NbMoN2 (P-3m1) | DFT (PBE) | volume 10.5 Å³/atom
CoNiSSe (P3m1, #156), (1+1) SL | r2SCAN meta-GGA | volume 13.8 Å³/atom
AgPt (Pmmm), 3 + 3 superlattice | EAM (force field) | volume 15.8 Å³/atom
Ni (Fm-3m) | DFT (PBE) | volume 10.9 Å³/atom; vs experimental value: volume 10.94 Å³/atom (diffraction)